Simulation summary

formula & symmetry & experiment & theory & remark & mean atomic volume [Å^3/atom] \\
\hline
Al2AsBi & P3m1 & - & MACE-MPA-0 (machine-learned potential) & - & 28 \\
PbMg2I6 & Cm & - & PBE+D3(BJ) & - & 36 \\
Zr3C2N & P6_322 & - & MACE-MPA-0 (machine-learned potential) & - & 13 \\
GaBAl2N4 & Pm & - & DFT-PBEsol & - & 9 \\
TiO2 & P3_221 & TiO2 (P42/mnm): volume 10.40 Å³/atom (diffraction) & WC & - & 20 \\
Al6As5P & P31m & - & SevenNet-l3i5 (machine-learned potential) & - & 23 \\
Hf2ZrTiWN5 & Imm2 & - & DFT (r2SCAN) & - & 11 \\
SbPO4 & P2_1/m & - & PBE+D3(BJ) & - & 14 \\
Hg4TeSe3 & P-43m & - & DFT-PBEsol & - & 30 \\
D022 TaAl3 & - & volume 15.75 Å³/atom (293 K, diffraction) & DFT (r2SCAN) & - & 16 \\
Co3Ge2SeS & R3m & - & WC & - & 14 \\
DyLaRu6B3C & P-6m2 & - & r²SCAN+D3(BJ)-ATM & - & 13 \\
D03 Mg3Pr & - & volume 25.48 Å³/atom (diffraction) & DFT-PBE & not the ground state & 25 \\
TiSn3O8 & P3m1 & - & DFT-PBEsol & - & 28 \\
ordered Hg0.4Zn0.6S0.6Se0.4 & Cm & - & PET-OMat-S (machine-learned potential) & - & 24 \\
HfHgO3 & R32 & - & DFT-PBEsol & - & 15 \\